Simulation summary

Crystal & Symmetry & System & expt. & Theory & Result \\
\hline
Tl2CoI3F & Cm & - & - & the learned potential PET-OMATPES, at its own relaxed structure and not DFT's & MLIP-relaxed volume 40.48 Å3/atom; MLFF-predicted E_form after MLFF relaxation -0.911 eV atom⁻¹; ΔE_MLIP vs. competing phases (all phases MLIP-relaxed) 89 meV atom⁻¹ \\
lithium silver phosphide (Li₂AgP) & P6₃/mmc & - & - & r²SCAN+rVV10 & crystal density 4.13 g/cc; formation energy ΔEcp relative to the most competing phases 19 meV atom⁻¹; cohesive energy Ec 3.02 eV atom⁻¹; D(EF) 0.07 per eV per atom \\
intermetallic CaCuBi & P6₃mc & - & - & PBE & magnetization M 0.0 Bohr magnetons per atom \\
copper zinc iron oxide (CuZnFe₄O₈) & Cm & - & Cu0.5Zn0.5Fe2O4 (alloy, Fd-3m): saturation moment per atom 0.671 μB & r²SCAN+U & magnetization M 0.8 Bohr magnetons per atom \\
YPtAl & Pnma & - & - & r2SCAN & crystal density 8.78 g/cc; formation energy ΔEcp relative to the most competing phases -71 meV atom⁻¹; cohesive energy Ec 5.71 eV atom⁻¹; D(EF) 0.47 per eV per atom \\
intermetallic Na₃LaBi₂ & I4̄2d & - & - & r²SCAN+rVV10 & computed band gap Eg 1.4 eV \\
cesium cadmium scandium sulfide (CsCd₃ScS₅) & R3m & - & - & r2SCAN & volume 26 Å3/atom \\
rubidium scandium sulfide (RbScS₂) & R3̄m & - & volume 23.98 Å³/atom (293 K, diffraction) & r2SCAN & volume 24 Å3/atom \\
BaUAu4Si4 & P4/mmm & - & - & PBE & ΔHf -0.3 eV atom⁻¹ \\
RbSrI3 & R3c & - & - & vdW-DF3-opt2 & crystal density 3.83 g/cc; formation energy ΔEcp relative to the most competing phases 47 meV atom⁻¹ \\
magnesium indium sulfide & P3m1 & - & - & HSE06 & computed direct gap Eg^dir 0.65 eV \\
Fr5Zr2Br2F11 & I4/mmm & - & - & r2SCAN & ΔHf -3.3 eV atom⁻¹ \\
FeTaSe3 & C2/m & - & - & r²SCAN+rVV10 & maximum local moment m_max 2.71 Bohr magnetons; saturation magnetisation μ_0M_s 0.00 T; absolute DOS spin polarization at EF 0.0 %; ferromagnetic stabilization energy relative to the lowest competing magnetic order -143 meV per magnetic atom \\
intermetallic TaMn₂ & Fd3̄m & - & - & PBE & computed band gap Eg 0.0 eV \\
intermetallic ThNi₃Pt₂ & Amm2 & species: Sn & - & r2SCAN & energy given off on taking up solid Sn 0.5 eV per Sn atom; relative mass increase Δm/m0 for the first Sn uptake step 29.7 % \\
aluminum orthoborate & P2₁/c & - & AlBO3 (R-3c): volume 7.91 Å³/atom (diffraction) & r²SCAN0 & volume 8 Å3/atom \\
SrIF & P4/nmm & - & - & the Bethe-Salpeter equation (on r²SCAN's bands) & BSE-calculated electron–hole binding energy of the lowest-lying spin-singlet exciton 0.623 eV; first bright exciton energy above S1 117 meV; energy difference ΔE between the first non-dark singlet state and the lowest singlet state 117 meV; total oscillator strength of the lowest bright exciton 6.79 per nm³; oscillator strength of the first bright exciton along its strongest polarization direction 10.2 per nm³; singlet–triplet energy gap ΔEST 190.3 meV \\
CaYAlO4 & I4mm & - & - & HSE06 & magnetization M 0.0 Bohr magnetons per atom \\
B-V2O5 & C2/c & - & V2O5 (Pmmn): smallest direct gap 2.3 eV (powder, diffuse reflectance) & r²SCAN+U & computed direct gap Eg^dir 1.84 eV \\
intermetallic Nb₂Co₃Ni & P6₃/mmc & non-spin-polarized & - & r2SCAN & computed band gap Eg 0.0 eV \\
LiCrH₂O & Imm2 & - & - & r2SCAN & maximum local moment m_max 2.14 Bohr magnetons; saturation magnetisation μ_0M_s 0.00 T; ferromagnetic stabilization energy relative to the lowest competing magnetic order -59 meV per magnetic atom \\
copper titanium oxide (Cu₃TiO₄) & P1̄ & - & - & r2SCAN & crystal density 5.31 g/cc; cohesive energy Ec 5.05 eV atom⁻¹ \\
Cs2Ba3GeCl4 & Immm & - & - & PBEsol, at 300 K with vibrations & mean atomic volume at room temperature from the PBEsol functional with lattice vibrations 38.15 Å3/atom \\
actinium oxyiodide & P4/nmm & - & - & r²SCAN+rVV10 & volume 28 Å3/atom \\